{"compound": "zinc blende cadmium sulfide", "space_group": "F-43m", "method": "LDA (VWN)", "computed band gap [eV]": 0.81, "observed": "band gap 2.42 eV (sphalerite, 298 K)"}
{"compound": "Sr2Sc", "space_group": "R-3m", "method": "HSE", "computed band gap [eV]": 0.00}
{"compound": "magnesium germanium nitride", "space_group": "I-42d", "system": "pressurized to 3 GPa", "method": "optB88-vdW", "computed band gap [eV]": 2.82, "observed": "MgGeN2 (Pna21): band gap 4.28 eV (film, optical transmittance)"}
{"compound": "tellurium trioxide", "space_group": "R-3c", "system": "under uniaxial strain of +3% in the [0001] direction", "method": "OFR2", "computed band gap [eV]": 1.23, "observed": "unstrained TeO3 (R-3c): band gap 3.1 eV (reanalysis of a published diffuse reflectance spectrum)"}
{"compound": "HfSnSe4", "space_group": "P2/m", "method": "r²SCAN", "computed band gap [eV]": 0.00}
{"compound": "Ca4Sc2Ga4O13", "space_group": "I-42m", "method": "CAM-B3LYP", "computed band gap [eV]": 7.98}
{"compound": "CdGa2SiO6", "space_group": "R3", "method": "DD-RSH-CAM", "computed band gap [eV]": 5.68}
{"compound": "InAsSSe3", "space_group": "P1", "method": "GW (G₀W₀@r2SCAN)", "computed band gap [eV]": 1.88}
{"compound": "Fe2Zn2OS3", "space_group": "C222", "method": "HISS", "remark": "doubtful", "computed band gap [eV]": 3.13}
{"compound": "barium aluminum niobate", "space_group": "Fm-3m", "system": "under uniaxial strain of +3% in the [111] direction", "method": "WC", "computed band gap [eV]": 2.92}
{"compound": "LaAg2GeSi", "space_group": "I4mm", "system": "+2.4% equibiaxial strain in (001)", "method": "HISS", "computed band gap [eV]": 0.00}
{"compound": "AlInO2Cl2", "space_group": "Pmm2", "method": "DD-RSH-CAM", "computed band gap [eV]": 6.69}
{"compound": "HfTi2GeC4", "space_group": "P3m1", "system": "on the lattice of HfTi2SiC4", "method": "HSE", "computed band gap [eV]": 1.44}
{"compound": "LaTiPt2Ge2", "space_group": "P-3m1", "method": "HSE", "computed band gap [eV]": 0.00}
{"compound": "vacancy-ordered double perovskite cesium hexachloroplatinate", "system": "pressurized to 3 GPa", "method": "HSE06@PBE", "computed band gap [eV]": 3.05, "observed": "Cs2PtCl6 (Fm-3m) at ambient pressure: optical gap 2.16 eV (powder)"}
{"compound": "CaLaAuNi", "space_group": "Amm2", "method": "DFT-LDA", "computed band gap [eV]": 0.00}
{"compound": "GeSi4C5", "space_group": "R3m", "method": "HSE", "computed band gap [eV]": 2.04}
{"compound": "LuB2C2", "space_group": "P4/mbm", "method": "MS-B86bl", "computed band gap [eV]": 0.00, "observed": "LuB2C2 (phase not stated): band gap 0 eV (a metal, no gap)"}
{"compound": "InGaSeTe", "space_group": "P3m1", "system": "-1% equibiaxial strain in (0001)", "method": "optB88-vdW", "remark": "doubtful: the gap is so narrow that the bands may be crossed or inverted", "computed band gap [eV]": 0.12}
{"compound": "Ti2Mg", "space_group": "C2/m", "method": "r²SCAN", "computed band gap [eV]": 0.00}
{"compound": "NbGaCl6", "space_group": "R-3", "method": "GGA-PBEsol", "computed band gap [eV]": 0.87}
{"compound": "BaHfRuAs2", "space_group": "I-4m2", "system": "in the BaTaRuAs2 lattice", "method": "HSE", "computed band gap [eV]": 0.00}
{"compound": "In3Ga2P5", "space_group": "I-4m2", "method": "r2SCANh", "computed band gap [eV]": 1.76}
{"compound": "Ga4Se3S5", "space_group": "P1", "system": "-2.4% equibiaxial strain in (001)", "method": "HSE", "computed band gap [eV]": 1.92}